## Ni2In (No. 227)
PET-OMat-S (machine-learned potential) results
bulk modulus: 133 GPa

## Y3NiZn2Al3 (No. 189)
MACE-MPA-0 (machine-learned potential) results
energy of formation: -0.54 eV/atom

## Fr2RbH3 (I4/mmm), -2% biaxial strain in the (100) plane
PET-MAD-S 1.6 (machine-learned potential) results
volume: 30.9 Å³/atom

## NaLiBe2P2 (No. 164)
r²SCAN results
bulk modulus: 56 GPa

## NbRuMo2 (No. 44)
r²SCAN results
electron-phonon coupling constant λ: 0.972
electrons' mean free path at 300 K: 3.272 nm

## IF (iodine monofluoride) (No. 14)
DD-PBE0 results
computed band gap: 2.61 eV

## Al3GaN2AsP (No. 8)
GGA-PBEsol results
energy of formation: -0.55 eV/atom

## LaAl (No. 221)
RPA@r2SCAN results
energy of formation: -0.40 eV/atom

## 1T-palladium diselenide, +1% uniaxial strain along [0001]
MACE-MPA-0 (machine-learned potential) results
lowest optical phonon at the zone centre (negative if imaginary): 102.5 cm⁻¹

## ScVO4 (scandium vanadate) (No. 63)
PET-OMAD-S (machine-learned potential) results
volume: 12.9 Å³/atom
observed: ScVO4 (I41/amd): volume 11.72 Å³/atom (diffraction)

## CaBiO2Cl (No. 11)
r2SCAN+D3(BJ) results
lowest optical phonon at the zone centre (negative if imaginary): 74.54 cm⁻¹
mean electronic relative permittivity: 3.829
long-wavelength refractive index (mean over directions): 1.957

## HfIr2 (No. 65)
r²SCAN results
remark: without LO-TO splitting
top optical phonon: 184 cm-1

## Rb2AuI (No. 123)
GGA-PBEsol results
lowest optical phonon at the zone centre (negative if imaginary): 37.11 cm⁻¹
mean electronic relative permittivity: 4.336
long-wavelength refractive index (mean over directions): 2.082
birefringence (extraordinary less ordinary index): -0.026

## Na2AsInTe4 (No. 10)
HSE results
computed smallest direct gap: 0.854 eV

## LuTlTe2 (R-3m)
GGA-PBEsol results
density: 8.227 g/cm³
mean distance to the nearest neighbour: 3.105 Å
lattice constant a: 4.297 Å
lattice constant c: 24.03 Å
mean distance from the Te site to its 3 nearest neighbours: 3.014 Å
observed: density 7.73 g/cm³ (α-NaFeO2 type, X-ray density), a = 4.41, c = 24.26 Å (α-NaFeO2 type)

## MoSeTe (No. 160), -3% biaxial strain in the (0001) plane
HSE results
computed smallest direct gap: 1.870 eV